{"formula": "B2 CoAl", "sg": "Pm-3m", "case": "at 10 GPa", "xc": "PBEsol", "remark": "doubtful", "mean carrier speed at the Fermi energy [10⁵ m/s]": 3.106}
{"formula": "Li2TaNbO6", "sg": "R-3, no. 148", "case": "-0.75% uniaxial strain along [1-100]", "xc": "PBE", "remark": "doubtful", "harmonic mean of the directional hole effective masses [m0]": 1.828}
{"formula": "YGaN2", "sg": "Pmc21", "xc": "PET-OMAD-S+D3(BJ) (machine-learned potential)", "remark": "without LO-TO splitting", "highest Γ-point phonon frequency [1/cm]": 680}
{"formula": "Sn3Ta3C4Ge2", "sg": "P3m1, no. 156", "xc": "rev-vdW-DF2", "near-Fermi-level density of states (DOS, window half-width ≈ 0.4 eV) [states/eV per atom]": 0.481}
{"formula": "Pb4S3Se", "sg": "R-3m, no. 166", "case": "-4.5% biaxial strain in the (0001) plane", "xc": "r2SCAN", "energy difference ΔE with respect to the unstrained lattice [meV atom⁻¹]": 30.07, "average in-plane stress (tensile positive) [GPa]": -4.050}
{"formula": "TaSiC2", "sg": "P63mc, no. 186", "xc": "SevenNet-0 (machine-learned potential)", "elastic modulus C44 [GPa]": 54.84, "Voigt-Reuss-Hill Poisson ratio ν_VRH": 0.340, "speed of sound (longitudinal, polycrystalline) [km/s]": 6.085, "transverse wave speed c_T in a polycrystalline solid [km/s]": 2.998, "θ_D from elastic constants [K]": 434.9}
{"formula": "TiMoN2O2", "sg": "C2/m, no. 12", "case": "+1% biaxial strain in the (010) plane", "xc": "HSE06", "theoretical minimum direct band gap [eV]": 2.639}
{"formula": "YSc2N3", "sg": "Immm, no. 71", "case": "-0.5% uniaxial strain along [100]", "xc": "SevenNet-l3i5 (machine-learned potential)", "V/N [Å3/atom]": 12.7}
{"formula": "Sn", "sg": "Pm-3m", "xc": "PBE", "V/N [Å3/atom]": 29.5, "experimental value": "Sn (I41/amd): volume 27.05 Å³/atom (diffraction)"}
{"formula": "W6ZnSiTe6", "sg": "P-6", "xc": "r2SCAN", "remark": "doubtful: it includes the strain energy of another functional's geometry", "formation enthalpy [eV/atom]": 0.21}
{"formula": "KY2CuS4", "sg": "Cmcm", "case": "+0.5% biaxial strain in the (001) plane", "xc": "PBEsol", "cell length a [angstrom]": 3.919, "cell length b [angstrom]": 13.39, "c lattice constant [angstrom]": 13.47, "density [g/cm^3]": 3.840, "mean nearest-neighbour (NN) spacing [angstrom]": 2.556, "minimum first-shell coordination distance d_min of K [angstrom]": 3.075, "experimental value": "KY2CuS4 (Cmcm): a = 3.947, b = 13.345, c = 13.668 Å (153 K, X-ray diffraction, on the paper's own axes)"}
{"formula": "C14 MgZn2", "xc": "TPSS", "remark": "doubtful", "near-Fermi-level density of states (DOS, window half-width ≈ 0.4 eV) [states/eV per atom]": 0.263}
{"formula": "SnZrO3", "sg": "Pm-3m, no. 221", "xc": "LDA", "elastic modulus C44 [GPa]": 57.20, "Voigt-Reuss-Hill Poisson ratio ν_VRH": 0.307, "speed of sound (longitudinal, polycrystalline) [km/s]": 6.806, "transverse wave speed c_T in a polycrystalline solid [km/s]": 3.591, "θ_D from elastic constants [K]": 498.4}
{"formula": "NiPt", "sg": "R-3m, no. 166", "xc": "AM05", "near-Fermi-level density of states (DOS, window half-width ≈ 0.2 eV) [states/eV per atom]": 1.575, "mean carrier speed at the Fermi energy [10⁵ m/s]": 3.214, "DOS spin polarization near E_F [%]": -61.86, "largest atomic spin magnetic moment [μB]": 0.728, "experimental value": "Ni0.5Pt0.5 (alloy, Fm-3m): ordered moment 0.28 μB (for Ni, magnetic diffuse neutron scattering)"}
{"formula": "MgRu6As2P2", "sg": "Amm2", "case": "-1% biaxial strain in the (001) plane", "xc": "PBE", "V/N [Å3/atom]": 14.4}
{"formula": "Pb3Si5", "sg": "Amm2, no. 38", "case": "+2.4% shear strain between [001] and [010]", "xc": "LDA", "theoretical energy gap [eV]": 0.00}
{"formula": "As4S3Te3", "sg": "Immm, no. 71", "case": "at 2 GPa", "xc": "r2SCAN+rVV10", "near-Fermi-level density of states (DOS, window half-width ≈ 0.2 eV) [states/eV per atom]": 0.454}
{"formula": "Lu4PdCd", "sg": "F-43m, no. 216", "xc": "PBEsol", "near-Fermi-level density of states (DOS, window half-width ≈ 0.4 eV) [states/eV per atom]": 0.881}
{"formula": "Pd3TeSe5", "sg": "P31m", "xc": "PET-MAD-S 1.6 (machine-learned potential)", "lowest Γ-point phonon frequency excluding acoustic modes (imaginary reported as negative) [1/cm]": 72.63}
{"formula": "SrCaPb2O6", "sg": "I-42m", "xc": "LDA", "formation enthalpy [eV/atom]": -1.98}
{"formula": "PbO", "case": "sheet, -3% uniaxial strain in its plane, at right angles to a shortest lattice vector", "xc": "PET-OMat-S (machine-learned potential)", "energy difference ΔE with respect to the unstrained lattice [meV atom⁻¹]": 0.988, "uniaxial stress (tension positive) [N/m]": -0.182}
{"formula": "Nb3GeS4O", "sg": "P-6m2, no. 187", "xc": "CHGNet 0.3.0 (machine-learned potential)", "elastic modulus C11 [GPa]": 114.1, "elastic modulus C12 [GPa]": 123.9, "elastic modulus C13 [GPa]": 56.25, "elastic modulus C33 [GPa]": 266.2, "elastic modulus C44 [GPa]": 28.18}
{"formula": "KTlTeCl6", "sg": "P42/mmc, no. 131", "case": "at 3 GPa", "xc": "LDA", "cell length a [angstrom]": 6.707, "c lattice constant [angstrom]": 9.483, "density [g/cm^3]": 4.545, "mean nearest-neighbour (NN) spacing [angstrom]": 2.682}
{"formula": "Mo2SeTe3", "sg": "P-6m2, no. 187", "case": "-3% biaxial strain in the (0001) plane, other dimensions held", "xc": "rev-vdW-DF2", "remark": "doubtful", "energy difference ΔE with respect to the unstrained lattice [meV atom⁻¹]": 25.23}